DFT results

DFT-HSE06 run on Al3GaGeSb2Te (space group Cm, monoclinic) finished: energy of formation = -0.3 eV per atom
DFT-r2SCAN run on Hf5Ni3 (space group P4/mmm, tetragonal) finished: bulk modulus = 143 GPa
DFT-HSE06 run on Au2InBS4 (space group I-4) finished: energy of formation = -0.3 eV per atom
PBEsol+D3(BJ) run on AgInTe2 (silver indium ditelluride) (space group I-42d, tetragonal), +1.5% uniaxial strain along [110] finished: volume = 32 Å³ per atom [expt.: unstrained AgInTe2 (I-42d): volume = 33.02 Å³/atom (diffraction)]
DFT-PBEsol run on Ti2AlC (space group R-3m, rhombohedral) finished: density of states within about 0.2 eV of the Fermi level = 0.367 states/eV per atom, mean Fermi velocity = 4.011 10⁵ m/s, Drude plasma energy (mean over directions) = 3.583 eV, Drude plasma energy (in the basal plane) = 4.149 eV, Drude plasma energy (along c) = 2.023 eV, resistivity times mean free path, ρλ (mean over directions) = 17.41 10⁻¹⁶ Ω m²
AM05 run on Cu5Ni (space group P4/mmm, tetragonal) finished: volume = 11 Å³ per atom
DFT-HSE06 run on Fe2Co3Ge (space group P-3m1, trigonal) finished: volume = 12 Å³ per atom
HSEsol run on In2NiCu (space group P4/mmm) finished: theoretical band gap = 0.0 eV
DFT-r2SCAN run on InGa5P5Sb (space group P3m1, trigonal) (remark: doubtful: the gap is so narrow that the bands may be crossed or inverted) finished: theoretical band gap = 0.1 eV
DFT-PBEsol run on CuAu-type NiPt (remark: without LO-TO splitting) finished: top optical phonon = 248 cm⁻¹
SevenNet-0 (machine-learned potential) run on TiNi4Ga (space group Cmmm, orthorhombic) finished: shear modulus (Hill average) = 69.49 GPa, Young's modulus (Hill average) = 185.4 GPa, Poisson's ratio (Hill average) = 0.334, longitudinal speed of sound in a polycrystal = 6.058 km/s, transverse speed of sound in a polycrystal = 3.024 km/s, elastic Debye temperature = 431.4 K
DFT-r2SCAN run on CaCuO2 (space group P4/mmm), -1.5% uniaxial strain along [110] (remark: without LO-TO splitting) finished: top optical phonon = 624 cm⁻¹ [expt.: CaCuO2 (infinite-layer, P4/mmm): highest zone-centre phonon = 573 cm⁻¹ (film, 300 K, infrared reflectivity)]